Calculated properties

| Formula | Symmetry | System | observed | Method | Volume [Å³ per atom] |
|---|---|---|---|---|---|
| La1 Li1 Te2 | R-3m | - | - | PET-OMat-S+D3(BJ) (machine-learned potential) | 29.9 |
| wurtzite AlP | P6₃mc | at 2 gigapascals | - | r²SCAN | 20.1 |
| MgTe | Fm-3m | - | MgTe (P63mc): volume = 32.42 Å³/atom (diffraction) | vdW-DF3-opt2 | 26.2 |
| orthorhombic tridymite (SiO2) | C2221 | at 3 GPa | SiO2 (C2221) at ambient pressure: volume = 15.08 Å³/atom (diffraction) | non-SCC DFTB (tight binding) | 12.2 |